At the r²SCAN level, Ag3Cu4 (space group I4/mmm) shows a lattice constant a of 2.843 Å and a lattice constant c of 24.20 Å.
According to r²SCAN, N incorporated on the O sublattice (N_{O}) (site 4 of 4) in Ba2O9V5 (space group P4/mmm) (1 in 18) has a lattice constant a of 3.924 Å, a lattice constant c of 11.73 Å, a mean distance from the doped site to its 3 nearest neighbours of 1.888 Å and a change in volume per atom of 0.252 %.
According to GGA-PBEsol, AlHO5S (space group C2/c) has a lattice constant a of 7.139 Å, a lattice constant b of 7.063 Å and a lattice constant c of 7.025 Å. In the lab, it shows a = 7.111, b = 7.031, c = 7.009 Å (single crystal, single-crystal X-ray diffraction, on the paper's own axes).
According to r²SCAN, GeRh2 (space group Pnma) has a lattice constant a of 5.495 Å, a lattice constant b of 4.006 Å, a lattice constant c of 7.581 Å, a density of 11.08 g/cm³, a mean distance to the nearest neighbour of 2.487 Å and a shortest distance between two atoms of 2.468 Å. Experiment gives it a = 5.44, b = 4, c = 7.57 Å (diffraction, on the paper's own axes) and a density of 11 g/cm³.